Calculated properties

HfTiO4 (I-4m2)
functional: DFT-PBE
lowest zone-center optical phonon frequency (negative if imaginary): -140.1 cm-1
direction-averaged optical dielectric constant: 5.387
directionally averaged long-wavelength refractive index: 2.321
linear birefringence (e-ray index minus o-ray index): -0.146
expt.: HfTiO4 (orthorhombic, Pbcn): refractive index 2.08 (film, at 550 nm, as deposited, XPS Hf:Ti 0.48:0.52)

orthorhombic SnHgSTe (Pmm2, No. 25)
functional: PET-OMAD-S (machine-learned potential)
Hill-averaged shear modulus G$_{H}$: 17.47 GPa
Young's modulus (Voigt–Reuss–Hill average): 44.36 GPa
ν$_{VRH}$: 0.270
polycrystalline P-wave velocity: 2.745 km s⁻¹
polycrystalline transverse sound velocity: 1.542 km s⁻¹
θ$_{D}$ from elastic constants: 170.1 K

LiCaAlF6 (P-31c)
functional: MACE-MPA-0 (machine-learned potential)
volume per atom: 12 Å^3/atom
expt.: volume 11.63 Å³/atom (diffraction)

orthorhombic W$_{2}$HfVS$_{8}$ (Pmm2, No. 25)
functional: DFT-PBE
remark: doubtful: it includes the strain energy of another functional's geometry
ΔH$_{f}$: -0.9 eV per atom

orthorhombic ordered MnSe$_{0.5}$Te$_{0.5}$ (C222, No. 21)
functional: MACE-MPA-0+D3(BJ) (machine-learned potential)
remark: doubtful
volume per atom: 28 Å^3/atom

cubic ZrHg$_{3}$ (Pm$\bar{3}$m, No. 221), lattice fixed to that of ZrIr$_{3}$
functional: SCAN
DOS within ~0.2 eV of E$_{F}$: 0.584 states/eV per atom
Fermi-surface average of v$_{F}$: 4.349 10⁵ m/s

trigonal BiAuPdSn (P3m1, No. 156)
functional: DFT-PBEsol
remark: without LO-TO splitting
highest phonon wavenumber at q = 0 (without LO–TO splitting): 177 cm-1

hexagonal Na$_{2}$MgSn (P6$_{3}$/mmc, No. 194), (0001) biaxial strain, ε = -3%
functional: DFT-PBEsol
volume per atom: 26 Å^3/atom
expt.: unstrained Na2MgSn (P63/mmc): volume 27.85 Å³/atom (293 K, diffraction)

filled skutterudite LaFe$_{4}$P$_{12}$
functional: DFT (LDA)
remark: doubtful
DOS within ~0.4 eV of E$_{F}$: 0.288 states/eV per atom

cubic HfNF (F$\bar{4}$3m, No. 216)
functional: GW (G₀W₀@LDA)
theoretical VBM–CBM gap: 5.5 eV

rhombohedral ordered GaP$_{0.6}$As$_{0.4}$ (R3m, No. 160), (0001) biaxial strain, ε = -1.2%
functional: PW91
orientationally averaged effective hole mass (harmonic average): 0.150 m0

trigonal HfNb$_{2}$CN$_{2}$ (P3m1, No. 156), (11$\bar{2}$0) biaxial strain, ε = +1%
functional: DFT-r2SCAN
DOS within ~0.2 eV of E$_{F}$: 0.423 states/eV per atom
strain-induced change in total energy: 3.690 meV per atom
⟨σ$_{∥}$⟩ (tension positive): 5.210 GPa

Co2NiSi6 (I4/mmm), +2% biaxial strain in the (001) plane
functional: GFN1-xTB (tight binding)
volume per atom: 14 Å^3/atom

orthorhombic Cu$_{3}$NbSe$_{2}$S$_{2}$ (Cmm2, No. 35), (001) biaxial strain, ε = -1%
functional: DFT-HSE06
theoretical E$_{g}$^dir: 2.901 eV

orthorhombic VSClBr (Imm2, No. 44)
functional: rSCAN
magnetic moment per atom: 0.2 Bohr magnetons per atom

monoclinic NiFe (C2/m, No. 12), +0.8% axial strain in the [001] direction
functional: WC
theoretical VBM–CBM gap: 0.0 eV

cubic InAlO$_{3}$ (Pm$\bar{3}$m, No. 221)
functional: PBE+D3(BJ)
DOS within ~0.2 eV of E$_{F}$: 0.247 states/eV per atom

cubic SrMn$_{3}$Ni$_{4}$O$_{12}$ (Im$\bar{3}$, No. 204)
functional: PBE+U
magnetic moment per atom: 0.8 Bohr magnetons per atom

ZrOs (Pm-3m)
functional: vdW-DF-cx
theoretical VBM–CBM gap: 0.0 eV
expt.: band gap 0 eV (a metal, no gap)

wurtzite mercury telluride (P6$_{3}$mc, No. 186)
functional: DFT-PBEsol
remark: without LO-TO splitting
highest phonon wavenumber at q = 0 (without LO–TO splitting): 136 cm-1
expt.: HgTe (zinc blende, F-43m): highest zone-centre phonon 116 cm⁻¹ (film, 1.5 K, resonant Raman scattering)

zinc-blende cadmium selenide (F$\bar{4}$3m, No. 216), (001) biaxial strain, ε = +2%
functional: DFT-PBE
remark: without LO-TO splitting
highest phonon wavenumber at q = 0 (without LO–TO splitting): 156 cm-1
expt.: unstrained CdSe (zincblende, F-43m): zone-centre TO phonon 169 cm⁻¹ (300 K)

L21 Co$_{2}$FeGe
functional: WC
remark: doubtful
DOS within ~0.2 eV of E$_{F}$: 0.851 states/eV per atom
degree of spin polarisation around E$_{F}$: -54.45 %

rhombohedral YSc$_{2}$In$_{2}$N$_{5}$ (R$\bar{3}$m, No. 166), (11$\bar{2}$0) biaxial strain, ε = -1%
functional: DFT-PBEsol
volume per atom: 12 Å^3/atom

W (Im-3m)
functional: DFT-r2SCAN
elastic stiffness c44: 151.1 GPa
ν$_{VRH}$: 0.286
polycrystalline P-wave velocity: 5.274 km s⁻¹
polycrystalline transverse sound velocity: 2.886 km s⁻¹
θ$_{D}$ from elastic constants: 381.0 K
expt.: C44 160.7 GPa (single crystal, 298 K), Poisson's ratio 0.28 (polycrystal, 295 K), longitudinal speed of sound 5410 m/s (polycrystal, drawn), transverse speed of sound 2.88 km/s, Debye temperature 384.3 K (from elastic constants, ultrasonic elastic constants at low temperature)

MnFe2Co4Ni5 (Pmm2)
functional: MEAM (force field)
volume per atom: 11 Å^3/atom

h-BN-type magnesium oxide
functional: DFT-PBEsol
volume per atom: 11 Å^3/atom
expt.: MgO (Fm-3m): volume 9.34 Å³/atom (296 K, diffraction)

GaAl3S4 (I-42m), at 7.5 GPa
functional: AM05
theoretical VBM–CBM gap: 0.0 eV

rhombohedral Sn$_{3}$GeTe$_{3}$Se (R3m, No. 160), (0001) biaxial strain, ε = -1%
functional: DFT-r2SCAN
strain-induced change in total energy: 0.893 meV per atom
⟨σ$_{∥}$⟩ (tension positive): -0.443 GPa

trigonal Y$_{2}$CdSe$_{4}$ (P3m1, No. 156), at 0.5 gigapascals
functional: DFT-PBEsol
theoretical E$_{g}$^dir: 0.520 eV

monoclinic Ti$_{3}$PtSi$_{4}$ (Pm, No. 6)
functional: DFT-PBE
remark: doubtful: it includes the strain energy of another functional's geometry
ΔH$_{f}$: -0.6 eV per atom

IrNiCu (Fmm2)
functional: DFT-PBE
ρ$_{calc}$: 13.40 g/cm3
mean NN distance: 2.488 Å
lattice constant a: 2.671 Å
b-axis length: 4.485 Å
lattice parameter c: 13.02 Å
average distance from the Ir site to its 14 nearest neighbors: 2.770 Å

rhombohedral copper antimony diselenide (R3m, No. 160), at 2 gigapascals
functional: DFT-PBE
lattice constant a: 4.067 Å
lattice parameter c: 21.43 Å
ρ$_{calc}$: 5.571 g/cm3
mean NN distance: 2.496 Å
shortest Cu–neighbor distance in the first coordination shell: 2.364 Å
longest Cu bond length in the first coordination shell: 2.484 Å